DFT results

Calculations on Zr2TiCu3 in P4/mmm, No. 123 with r2SCAN yield a formation energy per atom of -0.11 eV/atom.
With LDA, we obtain for Mg2ScN in R-3m a polycrystalline shear modulus in the Voigt-Reuss-Hill approximation of 29.71 GPa, a Hill-averaged Young's modulus of 77.84 GPa, an elastic stiffness constant C11 of 169.4 GPa, an elastic stiffness constant C12 of 45.32 GPa, an elastic stiffness constant C13 of 26.09 GPa and an elastic stiffness constant C33 of 103.0 GPa.
With PBEsol, we obtain for Mn2Hg5Ga in Pbam (remark: not the ground state; doubtful: the cells may differ in a second way, such as a distortion that only some of them made, so their differences needn't come from the stated change) a mean density of states in a window of roughly ±0.4 eV centred on EF of 0.585 states/eV per atom and a highest spin magnetic moment among all atomic sites of 3.455 μ_B.
Calculations on ZrNi2Si2 in I4/mmm, No. 139 (-2% equibiaxial strain in (100)) with HSE12 yield a mean density of states in a window of roughly ±0.2 eV centred on EF of 0.304 states/eV per atom, a strain-induced change in total energy of 11.36 meV atom⁻¹ and an average in-plane stress (tensile positive) of -6.962 GPa.
Calculations on CaLa3Te4 in Cmmm with PET-MAD-S 1.6 (machine-learned potential) yield an average volume per atom of 33.3 Å³/atom.
Calculations on Co5CuTi6 in Cmmm, No. 65 with PBEsol yield an average volume per atom of 12.9 Å³/atom.
With N12, we obtain for Ta3Al in P4/mmm, No. 123 a B0 of 193 GPa.
Calculations on RbAgC2 in P42/mmc with PBEsol yield a formation energy per atom of 0.45 eV/atom.
With r2SCAN, we obtain for rhombohedral LaCuO3 (ε_[0001] = -1%, uniaxial) an average volume per atom of 11.4 Å³/atom. In the lab, unstrained LaCuO3 (R-3c) shows a volume of 11.54 Å³/atom (diffraction).
With r2SCAN, we obtain for In2SnTe in I-42d, No. 122 an a-axis lattice constant of 6.606 Å, a c-axis length of 13.40 Å, a density of 5.407 g/cm3 and an average nearest-neighbor distance of 2.837 Å.
Calculations on TaMn2In in P4/mmm, No. 123 (spin-paired calculation) with LDA yield a mean density of states in a window of roughly ±0.4 eV centred on EF of 1.544 states/eV per atom.
With rVV10, we obtain for GeFBr in P21/m a reciprocal of the direction-averaged inverse hole effective mass of 0.578 m_e.
Calculations on UCo2Si2 in Fmmm (+1% biaxial strain in the (001) plane) with r2SCAN (remark: doubtful) yield an average volume per atom of 14.9 Å³/atom.
With HSE06, we obtain for Cu2ZnBr2I2 in P1, No. 1 (remark: without LO-TO splitting) a maximum zone-center phonon frequency (no LO-TO splitting) of 193 1/cm.
Calculations on KAgCl3 in R-3c, No. 167 (-1.6% equibiaxial strain in (0001)) with LDA yield an average volume per atom of 23.3 Å³/atom.
Calculations on Ca3HfRh8 in P3m1 with r2SCAN+rVV10+SOC yield a formation energy per atom of -0.46 eV/atom.